DFT results

[PBEsol] hexagonal Ta-Pd-Al compound TaPd2Al [No. 194]: atomic volume = 15.8 A^3/atom
[PBEsol] tetragonal FeSi2 (iron disilicide) [No. 139]: calculated band gap E_g = 0.00 eV; vs lab value: FeSi2 (β, orthorhombic, Cmce): band gap = 0.87 eV (298 K, direct)
[WC] rhombohedral ZnGeN2 (zinc germanium nitride) [No. 166]: atomic volume = 12.9 A^3/atom; vs lab value: ZnGeN2 (Pna21): volume = 11.40 Å³/atom (diffraction)
[TASK] tetragonal Ga4AlP5 (gallium aluminum phosphide) [No. 119], at 6 GPa (remark: doubtful): refractive index at 193 nm = 2.334
[PBEsol] PbHg5Se6 [C2/m]: lowest zone-center optical phonon frequency (negative if imaginary) = 23.50 cm^-1
[rev-vdW-DF2] SiCl3 [R-3]: incompressibility = 8 GPa
[HSE06] hexagonal YCoGe (yttrium cobalt germanide) [No. 194], on the lattice of UCoGe: mean density of states in a window of roughly ±0.2 eV centred on E_F = 0.331 states/eV per atom, spin polarization ratio near the Fermi energy = -25.53 %, largest local magnetic moment (spin contribution) = 1.267 Bohr magnetons
[PET-OMAD-S (machine-learned potential)] Au8AgIn2 [C2/m]: atomic volume = 17.7 A^3/atom
[r2SCAN] rhombohedral PdPt3GeSi3 [No. 160]: heat of formation = -0.45 eV per atom
[PET-MAD-S 1.6 (machine-learned potential)] monoclinic Mg2Pb3GeSn2Te8 [No. 12]: atomic volume = 31.4 A^3/atom
[PBEsol+DMFT] cubic Ta-Co compound Ta7Co [No. 229]: maximum long-time d-shell magnetic moment in the paramagnetic phase = 0.308 Bohr magnetons, maximum short-time (τ = 0) d-shell moment = 1.546 Bohr magnetons, quasiparticle mass enhancement factor m*/m_b = 1.102
[B1WC] tetragonal Tl2FeF5 (thallium iron fluoride) [No. 123]: net magnetization = 0.00 Bohr magnetons per atom
[r2SCAN] tetragonal PbCrF6 (lead chromium fluoride) [No. 87]: atomic volume = 18.0 A^3/atom
[HSE06] hexagonal Y-Zn-In compound Y3Zn2In3 [No. 189] (remark: doubtful: it relaxed to a cell whose proportions differ from the given one's by over 8%): atomic volume = 24.3 A^3/atom
[HSE06] monoclinic Ag-Ga compound Ag7Ga3 [No. 12]: mean density of states in a window of roughly ±0.2 eV centred on E_F = 0.247 states/eV per atom
[PBEsol] orthorhombic Cs2Ag2HfS4 (cesium silver hafnium sulfide) [No. 21]: directional harmonic mean hole mass ⟨1/m_h*⟩⁻¹ = 0.874 m_e